As measured, Ti2Sr3O7 (I4/mmm) has a band gap of 3.44 eV (powder, 295 K, diffuse reflectance). Ruddlesden–Popper Ti₂Sr₃O₇ in I4/mmm was studied in SG4, where its computed largest spacing between adjacent energy levels near the Fermi level equals 1.891 eV and its computed HOMO-LUMO energy gap ΔEHL equals 1.891 eV.

Within r2SCAN+rVV10, cubic CuFeHf₂ in Fm3̄m is found to have a mean density of states in a window of roughly ±0.4 eV centred on EF of 0.672 states/eV per atom, a spin polarisation in the vicinity of the Fermi level of -6.91 % and a largest local magnetic moment (spin contribution) of 1.526 μ_B.